{"formula": "NiAs-type vanadium phosphide", "case": "interstitial He (He_i)", "xc": "DFT (r2SCAN)", "E_bind (single He interstitial) [eV]": -3.74, "ΔV on adding one He atom [Å^3]": 11.9, "change in total magnetic moment of the cell on adding one He atom [μB]": 0.13}
{"formula": "tetragonal Pt4Au5", "sg": "I4/mmm, no. 139", "xc": "DFT (r2SCAN)", "G-modulus [GPa]": 37, "Young's modulus (Y) [GPa]": 104}
{"formula": "pavonite (AgBi3S5)", "case": "(10-1) facet", "xc": "r2SCAN+rVV10", "specific surface energy [J/m²]": 0.55}
{"formula": "monoclinic Mn5Ga2Si", "sg": "C2/m, no. 12", "case": "elements: metals", "xc": "DFT (r2SCAN)", "lowest E_f (antisite pair) [eV]": -0.20}
{"formula": "cubic Fe2IrGa", "sg": "F-43m, no. 216", "xc": "DFT (r2SCAN)", "net magnetic moment μ [Bohr magnetons per atom]": 1.45}
{"formula": "hexagonal Hf2Fe3Si", "sg": "P6_3/mmc, no. 194", "xc": "DFT (r2SCAN)", "G-modulus [GPa]": 113, "Young's modulus (Y) [GPa]": 277}
{"formula": "orthorhombic YCuO3", "sg": "Pnma, no. 62", "xc": "DFT (r2SCAN)", "compression modulus [GPa]": 140}
{"formula": "tetragonal RhSn2", "sg": "I4/mcm, no. 140", "case": "(110) facet, sites: 1", "xc": "RPA, on RPBE's structures", "OH adsorption energy (RPA) [eV]": 0.25}
{"formula": "triclinic Zr7O8N4", "sg": "P1, no. 1", "case": "interstitial Br (Br_i)", "xc": "DFT (r2SCAN)", "remark": "with the framework broken", "E_bind (single Br interstitial) [eV]": -5.01}
{"formula": "orthorhombic MnFeB3", "sg": "Cmcm, no. 63", "xc": "DFT (r2SCAN)", "density ρ [g cm⁻³]": 6.04, "energy above the lowest-energy combination of other phases [meV atom⁻¹]": 31, "E_coh per atom [eV/atom]": 5.58, "D(EF) [per eV per atom]": 0.25}
{"formula": "orthorhombic Mg2OS", "sg": "Pmmn, no. 59", "xc": "DFT (r2SCAN)", "average volume per atom [Å³/atom]": 13.9}
{"formula": "cubic Ga26SbN27", "sg": "Fm-3m, no. 225", "case": "(110) facet", "xc": "DFT (r2SCAN)", "remark": "may be polar", "specific surface energy [J/m²]": 1.23}
{"formula": "orthorhombic Bi3NbO7", "sg": "C222_1, no. 20", "xc": "hybrid DFT (HSE06)", "theoretical energy band gap [eV]": 3.05}
{"formula": "monoclinic RbTiSe2", "sg": "C2/c, no. 15", "xc": "r2SCAN+rVV10", "remark": "the magnetic order is undecided", "maximum local magnetic moment [μB]": 0.78, "spontaneous magnetization [T]": 0.00, "energy change from FM to the most stable non-FM ordering [meV per magnetic atom]": 0.0}
{"formula": "cubic Sm3Cu3Sb4", "sg": "I-43d, no. 220", "xc": "hybrid DFT (HSE06)", "remark": "4f levels left out", "theoretical energy band gap [eV]": 0.51}
{"formula": "monoclinic La24MnTi7O48", "sg": "Cm, no. 8", "xc": "hybrid DFT (HSE06)", "remark": "the magnetic order is undecided", "net magnetic moment μ [Bohr magnetons per atom]": 0.01}
{"formula": "C15 LaPt2", "sg": "Fd-3m", "xc": "DFT (r2SCAN)", "average volume per atom [Å³/atom]": 19.9, "experiment": "volume 19.58 Å³/atom (diffraction)"}
{"formula": "orthorhombic W2Si", "sg": "Fddd, no. 70", "xc": "DFT (r2SCAN)", "average energy of a set of vacancies [eV]": 2.01}
{"formula": "trigonal Na8Tl7Ni8CoF48", "sg": "P312, no. 149", "xc": "hybrid DFT (HSE06)", "average volume per atom [Å³/atom]": 14.1}
{"formula": "trigonal SrNiTeO6", "sg": "P312, no. 149", "case": "element: Ni", "xc": "PBEsol+U+V", "mean linear-response U [eV]": 9.78, "metal–ligand Hubbard ⟨V⟩ (LR) [eV]": 1.22, "fraction of d character at the top of the valence band in PBEsol+U+V [%]": 3}
{"formula": "monoclinic ScGaO3", "sg": "C2/m, no. 12", "xc": "hybrid DFT (HSE06)", "net magnetic moment μ [Bohr magnetons per atom]": 0.00}
{"formula": "tetragonal YNi4In6", "sg": "I-42m, no. 121", "case": "(301) facet, spin polarisation off", "xc": "DFT (r2SCAN)", "vacuum work function [eV]": 4.14}
{"formula": "hexagonal Y2CuGeBi", "sg": "P6_3/mmc, no. 194", "xc": "DFT (r2SCAN)", "average volume per atom [Å³/atom]": 23.8}
{"formula": "orthorhombic Ir3Ge2", "sg": "Cmcm, no. 63", "xc": "DFT (r2SCAN)", "compression modulus [GPa]": 249}
{"formula": "Cd4BeTe5", "sg": "I-4", "case": "(132) surface", "xc": "r2SCAN+rVV10", "χ (semilocal DFT) [eV]": 3.93, "E_vac − E_VBM (semilocal DFT) [eV]": 5.52}
{"formula": "hexagonal LuCuIn", "sg": "P-62m, no. 189", "xc": "DFT (r2SCAN)", "compression modulus [GPa]": 90}
{"formula": "antiperovskite Tb3AlC", "case": "(310) facet", "xc": "r2SCAN+rVV10", "vacuum work function [eV]": 3.09}
{"formula": "monoclinic CoP2O6 (cobalt metaphosphate)", "sg": "C2/c, no. 15", "xc": "r2SCAN+U+rVV10", "net magnetic moment μ [Bohr magnetons per atom]": 0.00}
{"formula": "monoclinic Ge2TeS", "sg": "P2_1/m, no. 11", "xc": "r2SCAN+rVV10", "density ρ [g cm⁻³]": 5.26, "energy above the lowest-energy combination of other phases [meV atom⁻¹]": 88, "E_coh per atom [eV/atom]": 3.52}
{"formula": "tetragonal AuI (gold(I) iodide)", "sg": "P4_2/ncm, no. 138", "xc": "r2SCAN+rVV10", "density ρ [g cm⁻³]": 8.43, "energy above the lowest-energy combination of other phases [meV atom⁻¹]": 4, "E_coh per atom [eV/atom]": 2.66, "experiment": "density 8.25 g/cm³ (tetragonal), cohesive energy 501 kJ/mol (heats of formation)"}
{"formula": "tetragonal MgCuAg2", "sg": "I4/mmm, no. 139", "xc": "DFT (r2SCAN)", "density ρ [g cm⁻³]": 7.89, "energy above the lowest-energy combination of other phases [meV atom⁻¹]": 67, "E_coh per atom [eV/atom]": 2.89, "D(EF) [per eV per atom]": 0.28}
{"formula": "rhombohedral Bi4As2S3", "sg": "R-3m, no. 166", "case": "(0001) facet", "xc": "r2SCAN+rVV10", "specific surface energy [J/m²]": 0.21}